Simulation summary

Hf4CN3 in Cmmm, -3% uniaxial strain along [100]
functional: PET-MAD-S 1.6 (machine-learned potential)
energy relative to the unstrained cell: 11.66 meV/atom
uniaxial stress, positive in tension: -10.42 GPa

cubic PdFe7 in Im-3m
functional: LDA
net moment: 2.03 μB/atom

TiNb3Ir8 in P-4m2
functional: LAK
density of states within about 0.4 eV of the Fermi level: 1.159 states/eV per atom

trigonal ordered Si0.25Ge0.75 in P3m1, -0.75% biaxial strain parallel to (0001)
functional: PBE
energy relative to the unstrained cell: 1.404 meV/atom
mean in-plane stress, positive in tension: -1.328 GPa

orthorhombic ordered W0.5Mo0.5VO4 in Cmmm
functional: PET-OMat-S (machine-learned potential)
remark: doubtful: it relaxed to a cell whose proportions differ from the given one's by over 8%
shear modulus (Hill average): 65.20 GPa
Young's modulus (Hill average): 176.1 GPa

rhombohedral Al4C3 in R-3m
functional: LDA
calculated smallest direct gap: 2.105 eV

SbP, isolated sheet, biaxial in-plane strain ε = +3%
functional: PBE
energy relative to the unstrained cell: 12.47 meV/atom
mean in-plane stress, positive in tension: 1.297 N/m

trigonal Mg2GeO4 in P-3m1
functional: PBE
remark: without LO-TO splitting
top optical phonon: 748 cm-1
experiment: Mg2GeO4 (Fd-3m): highest zone-centre phonon 777 cm⁻¹ (powder, Raman)

orthorhombic AlV2Y2Sb in Amm2
functional: RPBE
remark: not the ground state
density of states within about 0.2 eV of the Fermi level: 0.837 states/eV per atom
spin polarisation near the Fermi level: -2.95 %
largest spin moment on one atom: 1.799 μB

orthorhombic LiSiNO in Pca2_1, -3.6% [010] uniaxial strain
functional: HSE06@PBE
calculated band gap: 7.05 eV

Pb2ZrTiO6 in Imm2
functional: rSCAN
remark: doubtful: it includes the strain energy of another functional's geometry
energy of formation: -2.67 eV/atom

α-B
functional: GW (G₀W₀@PBE)
calculated smallest direct gap: 2.416 eV
experiment: B (amorphous): smallest direct gap 2.08 eV (298 K, onset of direct absorption, tentative assignment, 0.37 um film, optical absorption)

pyrite-type RuS2 in Pa-3
functional: PBE+D3(BJ)
lattice constant a: 5.593 Å
density: 6.270 g/cm³
mean distance to the nearest neighbour: 2.241 Å
shortest distance from Ru to another atom: 2.342 Å
experiment: a = 5.609 Å, density 6.23 g/cm³ (pyrite)

tetragonal AlGa2PAs2 in I-4m2, -1.2% biaxial strain parallel to (100)
functional: HSE06@PBE
calculated band gap: 1.91 eV

Ga4Br7 in R-3m
functional: r²SCAN
lattice constant a: 7.361 Å
lattice constant c: 44.95 Å
density: 3.959 g/cm³
mean distance to the nearest neighbour: 2.566 Å

orthorhombic NiPt2Fe in Pmmm
functional: PET-OMat-S (machine-learned potential)
energy of formation: -0.20 eV/atom

orthorhombic SnInCuO4 in Pmc2_1
functional: PBE+U
remark: doubtful
density of states within about 0.4 eV of the Fermi level: 0.073 states/eV per atom

MgI2, isolated sheet
functional: r²SCAN
electron affinity: 2.36 eV

tetragonal Hf2PbBaO6 in P4/mmm
functional: PBE
remark: doubtful
calculated band gap: 3.33 eV

ordered In0.5Ga0.5S, isolated sheet
functional: PBE
lattice constant a: 3.766 Å
mean distance to the nearest neighbour: 2.460 Å
height between the outermost atoms: 4.945 Å

CoPt2NiAl4 in Amm2
functional: PBEsol
remark: without LO-TO splitting
top optical phonon: 379 cm-1

hexagonal ordered W0.5Mo0.5Te2 in P-6m2, +1.5% biaxial strain parallel to (0001)
functional: optB88-vdW
lowest optical phonon at the zone centre (negative if imaginary): 19.36 cm⁻¹

GaAlPSb in Pmm2, +1% biaxial strain in the (010) plane
functional: PBEsol
lattice constant a: 4.129 Å
lattice constant b: 4.072 Å
lattice constant c: 5.860 Å
density: 4.204 g/cm³
mean distance to the nearest neighbour: 2.471 Å
shortest distance from Sb to its first shell of neighbours: 2.602 Å

hexagonal MoSeTe in P-6m2, -1.5% biaxial strain parallel to (0001)
functional: r2SCAN+D3(BJ)
lowest optical phonon at the zone centre (negative if imaginary): 25.71 cm⁻¹